According to r2SCAN, Y$_2$Co$_3$Al (space group R$\bar{3}$m, #166) has a mean atomic volume of 15.7 Å³ per atom. According to HSEsol, SrCdZn$_2$In (space group Imm2, #44) has a mean atomic volume of 23.1 Å³ per atom. At the r2SCAN level, CoPt (space group Pmma, #51) shows a mean atomic volume of 13.4 Å³ per atom. Measurements on CoPt (P4/mmm) find a volume of 13.34 Å³/atom (diffraction). According to r2SCAN+D3(BJ), MgO (space group I4/m, #87) has a mean atomic volume of 13.9 Å³ per atom. Measurements on MgO (Fm-3m) find a volume of 9.34 Å³/atom (296 K, diffraction).